Simulation summary

| compound | space group | case | theory | remark | result | measured |
|---|---|---|---|---|---|---|
| tetradymite-type Bi2Se2Te | - | freestanding sheet, layer count 3 | vdW-DF-cx | - | ionization potential (IP) 5.68 eV | - |
| ZrSn3S8 (zirconium tin sulfide) | R-3m, no. 166 | substitutional Sb impurity at the S site (next to 2 Sn and 1 Zr), 3.12% Sb substitution | GGA-PBEsol | - | a-axis lattice constant 7.356 Å; c-axis lattice parameter 17.97 Å; average of the 3 shortest interatomic distances from the doping site 2.999 Å; change in cell volume per atom 0.780 % | - |
| cubic cadmium(II) fluoride(110) surface | - | 3.9 Å slab | HSE06@PBE | - | EA 4.34 eV | CdF2 (fluorite, Fm-3m): electron affinity = 4 eV (single crystal, photoemission yield) |
| Ba-122 | - | slab model of the (101) surface, approximately 8 Å thick, with P on the outermost As sites | GGA-PBE | doubtful: the cells may be in different spin or electronic states, so their differences needn't come from the stated change | electronic density of states near the Fermi level (within about 0.2 eV) 0.618 states/eV per atom; near-EF spin polarization 5.97 %; max. atomic spin moment ms 2.240 μ_B | - |
| ordered BiSbSe1.5Te1.5 | - | substitutional Cl impurity at the Te site (site 2 of 3) in a sheet, 1 out of 6 | GGA-PBEsol | - | a-axis lattice constant 4.206 Å; lattice parameter b 7.167 Å; vertical distance between the top and bottom atoms 7.397 Å; average of the 6 shortest interatomic distances from the doping site 3.163 Å; ΔA_atom/A_atom 0.115 % | - |
| HfNb3Ti2C6 (hafnium niobium titanium carbide) | C2/m, no. 12 | (100) facet, 19.9 Å slab | DFT-LDA | - | electronic density of states near the Fermi level (within about 0.2 eV) 0.265 states/eV per atom | - |
| Bi2SO5 | Aem2, no. 39 | neutral Bi monovacancy (5-fold site), 32-atom supercell, referenced to the pure elements | r2SCAN+D3(BJ)-ATM | doubtful: it includes the strain energy of another functional's geometry | E_form 6.56 eV | - |
| CuSnO2 (copper tin oxide) | P4mm, no. 99 | substitutional In impurity at the Cu site, 1 out of 8 | PBE+D3(BJ) | - | a-axis lattice constant 3.850 Å; c-axis lattice parameter 4.237 Å; average of the 4 shortest interatomic distances from the doping site 2.219 Å; change in cell volume per atom 4.363 % | - |
| Be4CdS3Se2 | Cm, no. 8 | neutral Be monovacancy (site 2 of 4), 30 atoms per supercell | r²SCAN | doubtful: the moment doesn't fit the electron count, so bands are partly filled on this k-mesh | net spin magnetic moment per cell 1.755 μ_B; max. atomic spin moment ms 0.284 μ_B | - |
| ordered HfS1.6Se0.4 | P-3m1, no. 164 | - | PBE+D3(BJ) | - | a-axis lattice constant 3.626 Å; c-axis lattice parameter 29.06 Å | - |
| LuCoMnSi2 (lutetium cobalt manganese silicide) | I-4m2, no. 119 | (100) facet, 7.7 Å slab | r2SCAN+rVV10 | - | total magnetic moment per atom 0.75 μB/atom | - |
| copper indium telluride | I-42d, no. 122 | - | GGA-PBEsol | - | elastic constant C44 28.22 GPa; polycrystalline Poisson's ratio ν (Hill average) 0.320; aggregate compressional wave velocity VP 3.583 km/s; transverse sound velocity vt of the polycrystalline aggregate 1.844 km/s; elastic Debye temperature θD 198.8 K | Poisson's ratio = 0.313, longitudinal speed of sound = 3.516 km/s (polycrystal, 295 K, ultrasonic pulse-echo), transverse speed of sound = 1.853 km/s (polycrystal, 295 K, ultrasonic pulse-echo), Debye temperature = 195 K (chalcopyrite) |
| TiIrO4 (titanium iridium oxide) | Cmmm, no. 65 | neutral Ir monovacancy, 24 atoms per supercell | GGA-PBEsol | - | mean radial displacement of the defect's first coordination shell (positive outward) 0.170 Å; greatest distance moved by any host atom 0.254 Å | - |
| TiPdSi2 | Pmn21 | (100) surface, 5.9 Å film | vdW-DF | - | WF 4.50 eV | - |
| ordered GaSe0.5S0.5 | P3m1, no. 156 | freestanding sheet, layer count 2 | HSE06@PBE | - | ionization potential (IP) 6.04 eV | - |
| WReSe4 (tungsten rhenium selenide) | Cm, no. 8 | - | PBE+rVV10L | - | electronic density of states near the Fermi level (within about 0.2 eV) 0.383 states/eV per atom | - |
| FeB-type titanium monosilicide | Pnma, no. 62 | - | GGA-PBE | - | electronic density of states near the Fermi level (within about 0.2 eV) 0.311 states/eV per atom | - |
| GeSSe | P3m1, no. 156 | neutral antisite S on the Se sublattice (site 1 of 2), 24 atoms per supercell | PBE+D3(BJ) | - | mean radial displacement of the defect's first coordination shell (positive outward) -0.025 Å; greatest distance moved by any host atom 0.026 Å | - |
| Pb3SnSSe2Te | Pmmm, no. 47 | - | HSE | doubtful: the step to a band edge, which was taken from another method's bands, may not hold here | calculated E_gap 0.00 eV | - |
| Zn2HfSnO6 (zinc hafnium tin oxide) | R3, no. 146 | substitutional Ag impurity at the Zn site (site 1 of 2), 12.5% Ag substitution | PW91 | - | net spin magnetic moment per cell 1 μ_B; max. atomic spin moment ms 0.351 μ_B | - |
| In3P2Sb | P3m1, no. 156 | - | PET-MAD-S 1.6 (machine-learned potential) | - | heat of formation -0.28 eV/atom | - |
| Zr3MoC4 (zirconium molybdenum carbide) | C2/m, no. 12 | (010) facet, 6.5 Å slab | PET-OMAD-S (machine-learned potential) | - | surface energy per unit area 3.01 J/m² | - |
| ordered LiTa0.25Nb0.75O3 | R3, no. 146 | - | HSE | - | calculated E_gap 4.93 eV | LiTa0.25Nb0.75O3 (alloy, R3c): band gap = 4.1 eV (diffuse reflectance) |
| Sn6Ge3Si5 | P1, no. 1 | substitutional Al impurity at the Sn site (site 5 of 6), 1 out of 12 | DFT-LDA | doubtful | electronic density of states near the Fermi level (within about 0.4 eV) 0.110 states/eV per atom | - |